## Zn2AgZr3 (P4/mmm), -0.8% (001) biaxial strain
PBEsol results
remark: without LO-TO splitting
highest optical phonon frequency at Γ: 189 cm⁻¹

## MgTiF6 (Fm-3m)
LDA results
remark: without LO-TO splitting
highest optical phonon frequency at Γ: 705 cm⁻¹

## Zn6SSe4Te (P3m1)
Stillinger-Weber (force field) results
remark: without LO-TO splitting
highest optical phonon frequency at Γ: 426 cm⁻¹

## MgCdZnO3 (P3m1)
PBEsol results
remark: without LO-TO splitting
highest optical phonon frequency at Γ: 586 cm⁻¹

## Zn2Ta (I4/mmm)
PBEsol results
remark: without LO-TO splitting
highest optical phonon frequency at Γ: 212 cm⁻¹

## beta-HgS, +1% (001) biaxial strain
optPBE-vdW results
remark: without LO-TO splitting
highest optical phonon frequency at Γ: 151 cm⁻¹
measured: HgS (F-43m): highest zone-centre phonon 177 cm⁻¹ (film, optical spectra)

## HgGeS (P3m1), -1.2% biaxial strain in the (0001) plane
rVV10 results
remark: without LO-TO splitting
highest optical phonon frequency at Γ: 350 cm⁻¹

## Al2GaInSb4 (P-42m)
r²SCAN results
remark: without LO-TO splitting
highest optical phonon frequency at Γ: 318 cm⁻¹

## CrNb6 (C2/m)
SevenNet-l3i5 (machine-learned potential) results
remark: without LO-TO splitting
highest optical phonon frequency at Γ: 228 cm⁻¹

## wurtz-stannite ZnCu2SiS4
PBEsol results
remark: without LO-TO splitting
highest optical phonon frequency at Γ: 510 cm⁻¹

## 2H-NbS2 (P63/mmc), +2.4% (0001) biaxial strain
BEEF-vdW results
remark: without LO-TO splitting
highest optical phonon frequency at Γ: 365 cm⁻¹
measured: unstrained NbS2 (3-layer polytype, R3m): highest zone-centre phonon 450 cm⁻¹ (Raman spectroscopy)

## Zn2AgTi (Fm-3m)
HSE06 results
remark: without LO-TO splitting
highest optical phonon frequency at Γ: 240 cm⁻¹

## SnTiSe2Te2 (C2/m)
PET-MAD-S 1.6 (machine-learned potential) results
remark: doubtful: it relaxed to a cell whose proportions differ from the given one's by over 8%; without LO-TO splitting
highest optical phonon frequency at Γ: 268 cm⁻¹

## CaC4O4 (I41/amd)
r2SCAN+D3(BJ) results
remark: without LO-TO splitting
highest optical phonon frequency at Γ: 2285 cm⁻¹

## WMo2Cr (P4/mmm)
PET-OMAD-S (machine-learned potential) results
remark: without LO-TO splitting
highest optical phonon frequency at Γ: 267 cm⁻¹

## PtCu2Al (F-43m)
vdW-DF-C09 results
remark: without LO-TO splitting
highest optical phonon frequency at Γ: 299 cm⁻¹

## ZrTiGe2O8 (Immm), at 10 GPa
HSE06 results
remark: without LO-TO splitting
highest optical phonon frequency at Γ: 892 cm⁻¹

## YSi2TaSe8 (I-4m2)
PBEsol results
remark: without LO-TO splitting
highest optical phonon frequency at Γ: 484 cm⁻¹

## Sn2Si3C4Ge (R3m), at 4.5 GPa
r²SCAN results
remark: without LO-TO splitting
highest optical phonon frequency at Γ: 837 cm⁻¹

## Mg2Cd2HgSeTe4 (Cm), -2% biaxial strain in the (010) plane
PBEsol results
remark: without LO-TO splitting
highest optical phonon frequency at Γ: 288 cm⁻¹

## GaFe7 (I4/mmm), +3% (110) biaxial strain
PBEsol results
remark: without LO-TO splitting
highest optical phonon frequency at Γ: 304 cm⁻¹

## SrAuCuSi2 (I-4m2), +1.6% uniaxial strain along [001], other dimensions held
r²SCAN results
remark: without LO-TO splitting
highest optical phonon frequency at Γ: 337 cm⁻¹

## GaAlP2 (R-3m), +2% biaxial strain in the (0001) plane
PET-OMAD-S (machine-learned potential) results
remark: without LO-TO splitting
highest optical phonon frequency at Γ: 441 cm⁻¹

## Mo3S2SeTe3 (Cm)
rVV10 results
remark: without LO-TO splitting
highest optical phonon frequency at Γ: 378 cm⁻¹

## TaTlBa2O6 (Fm-3m)
PBEsol results
remark: without LO-TO splitting
highest optical phonon frequency at Γ: 805 cm⁻¹

## Ga2NbTiAs2 (P4mm), keeping the TiNbSi2As2 lattice
HSE06 results
remark: without LO-TO splitting
highest optical phonon frequency at Γ: 315 cm⁻¹

## Ag2AuIn (P4/mmm)
r²SCAN results
remark: without LO-TO splitting
highest optical phonon frequency at Γ: 145 cm⁻¹

## Pd2Nb (Immm)
r²SCAN results
remark: without LO-TO splitting
highest optical phonon frequency at Γ: 195 cm⁻¹

## kesterite SnCu2MgSe4, [110]–[001] shear strain: +3%
r²SCAN results
remark: without LO-TO splitting
highest optical phonon frequency at Γ: 285 cm⁻¹

## YZnGa (P63mc)
PET-OMAD-S (machine-learned potential) results
remark: without LO-TO splitting
highest optical phonon frequency at Γ: 212 cm⁻¹

## In4P3Sb (Amm2), +1.5% biaxial strain in the (100) plane, other dimensions held
PBEsol results
remark: without LO-TO splitting
highest optical phonon frequency at Γ: 293 cm⁻¹

## 1T-NbTe2 (P-3m1), uniaxially strained by -1.5% along [1-100]
rev-vdW-DF2 results
remark: without LO-TO splitting
highest optical phonon frequency at Γ: 254 cm⁻¹
measured: unstrained NbTe2 (monoclinic distorted 1T, C2/m): highest zone-centre phonon 254.1 cm⁻¹ (Raman spectroscopy)